formula  symmetry  method  remark  result  experimental value
cubic barium metastannate  -  optB86b-vdW  -  lattice parameter along the a axis 4.143 angstrom  a = 4.117 Å (cubic)
Th3P4-type trihafnium tetranitride  -  r2SCAN+rVV10  -  formation energy -1.88 eV/atom  -
monoclinic bismuth iron molybdate  -  BLYP  -  site-resolved spin magnetic moment of Fe 3.57 μ_B  -
KI  Fm-3m  vdW-DF2  -  compressional wave velocity vp 2.70 km s⁻¹; transverse sound speed cT 1.49 km s⁻¹; Debye temperature (ΘD) 132 K  longitudinal speed of sound 2.496 km/s (NaCl structure, polycrystal, derived from elastic constants and density, VRH average), transverse speed of sound 1.387 km/s (rock salt, single crystal, 298 K, Hill average of single-crystal constants, ultrasonic pulse), Debye temperature 132 K (cubic)
Ni2TiAl  Fm-3m  PBEsol  -  average volume per atom 12.4 Å³/atom  -
tetrahydroxydiborane (H4B2O4)  P21/c, no. 14  BEEF-vdW, with its ensemble's spread  -  formation energy -1.32 eV/atom  H4B2O4 (phase not stated): formation enthalpy -1410 kJ/mol (single crystal, 298.15 K, solution reaction calorimetry)
caesium hydroxide (CsOH)  Cmc21, no. 36  r2SCAN+D4  -  formation energy -1.43 eV/atom  CsOH (Cmcm): formation enthalpy -1.41 eV/atom (298 K)
CrOCl  Pmmn  rev-vdW-DF2  -  orientation-averaged shear modulus G 29.6 GPa; isotropic Young's modulus 72.3 GPa; isotropic Poisson ratio ν 0.220; elastic tensor component C11 146 GPa; elastic tensor component C12 27.0 GPa; elastic tensor component C13 14.2 GPa  -
rutile-type manganous fluoride  -  vdW-DF3-opt2  -  compressional wave velocity vp 5.71 km s⁻¹; transverse sound speed cT 2.62 km s⁻¹; Debye temperature (ΘD) 361 K  longitudinal speed of sound 5.738 km/s (rutile, 298 K, isotropic Hill average from single-crystal elastic constants, resonance), transverse speed of sound 2.841 km/s (rutile, 300 K, Hill average of single-crystal constants, pulse ultrasonic), Debye temperature 402.7 K (rutile, 300 K, from elastic constants, Hill average of single-crystal constants, pulse ultrasonic)
YB6  Pm-3m  r2SCAN  -  orientation-averaged shear modulus G 84.2 GPa; isotropic Young's modulus 218 GPa; isotropic Poisson ratio ν 0.296; elastic tensor component C11 480 GPa; elastic tensor component C12 28.2 GPa; elastic tensor component C13 28.2 GPa  Young's modulus 383 GPa
hexagonal perovskite Ba3MgSb2O9  -  r2SCANh  of the electrons alone, at long wavelengths  optical refractive index 1.89; optical birefringence 0.0271  -
disodium ditungstate (Na2W2O7)  Cmce, no. 64  revPBE  -  formation energy -2.09 eV/atom  formation enthalpy -2401 kJ/mol, or -2.262 eV/atom
zinc-blende cadmium(II) selenide  -  optB88-vdW  -  elastic tensor component C33 57.5 GPa; elastic tensor component C44 20.2 GPa; elastic tensor component C66 20.2 GPa  -
layered perovskite SRO214  -  r2SCANh  -  orientation-averaged shear modulus G 77.6 GPa; isotropic Young's modulus 198 GPa; isotropic Poisson ratio ν 0.276; elastic tensor component C11 310 GPa; elastic tensor component C12 77.0 GPa; elastic tensor component C13 73.2 GPa  shear modulus 66.8 GPa (a Voigt average, at room temperature, from the elastic constants, on a single crystal), C11 232 GPa (single crystal, 300 K, resonant ultrasound spectroscopy), C12 106 GPa (single crystal, 300 K, resonant ultrasound spectroscopy), C13 85 GPa (tetragonal layered perovskite, single crystal, 4 K, resonant ultrasound spectroscopy)
rhombohedral chromic bromide  -  BLYP  it relaxed far from the starting structure  average volume per atom 53.5 Å³/atom  volume 25.74 Å³/atom (diffraction)
Zn3P2S8  P-4n2  PBE  -  average volume per atom 22.2 Å³/atom  volume 21.31 Å³/atom (diffraction)